| compound | space group | case | experiment | functional | remark | result |
|---|---|---|---|---|---|---|
| Al₄SrK₂Si₄ | No. 139 | - | - | r2SCAN meta-GGA | - | theoretical band-gap energy 0.00 eV |
| Ga₂Mg₃BaGe₂O₁₀Cl₂ | No. 2 | - | - | HSE06 hybrid DFT | - | theoretical band-gap energy 5.63 eV |
| PaYO₄ | No. 166 | - | - | r2SCAN meta-GGA | - | formation enthalpy -4.02 eV per atom |
| 1T-Ta₂CS₂ | - | - | - | r2SCAN meta-GGA | - | formation enthalpy -1.06 eV per atom |
| Al₃SiTe₂ (0001) surface | No. 160 | - | - | r²SCAN+rVV10 | - | surface energy 0.14 J/m^2 |
| GaIn₃Zn₃As₄Te₃ | No. 146 | - | - | r²SCAN+rVV10 | - | G 28 GPa; modulus of elasticity 73 GPa |
| Re₂Mo₃Ba₃Tl₂O₂₀ | No. 88 | - | - | HSE06 hybrid DFT | - | theoretical minimum direct band gap 3.79 eV |
| Li2RhBi | F-43m | - | - | r²SCAN+rVV10 | - | average volume per atom 16.1 Å³/atom |
| ordered CdTe₀.₈Se₀.₂ | No. 82 | - | CdTe0.8Se0.2 (alloy, F-43m): band gap 1.43 eV (photoluminescence) | HSE06 hybrid DFT | - | theoretical band-gap energy 1.18 eV |
| V₁₆Ni₇O₄₈ | No. 2 | - | - | r²SCAN+U | - | mass density 4.22 g/cm^3; decomposition energy ΔE_d (compound minus competing phases) 44 meV atom⁻¹ |
| Ta3Ir | Pm-3n | - | - | DFT (PBEsol) | - | G 133 GPa; modulus of elasticity 341 GPa |
| Al₂OsFeTa₂ | No. 123 | - | - | r2SCAN meta-GGA | - | theoretical band-gap energy 0.00 eV |
| Ti3TaO2 | P-6m2 | (10-11) surface | - | r2SCAN meta-GGA | - | surface energy 2.21 J/m^2 |
| ordered Ga₀.₂₅Al₀.₇₅N (1 1 0) surface | No. 121 | - | - | r2SCAN meta-GGA | - | surface energy 2.41 J/m^2 |
| β-BiKS₂ | - | neutral vacant Bi site, Bi-rich | - | r²SCAN+rVV10 | - | ΔE_f 4.01 eV |
| Cu₂LiAsS₄ (1 2 3) surface | No. 82 | - | - | r2SCAN meta-GGA | may be polar | surface energy 0.44 J/m^2 |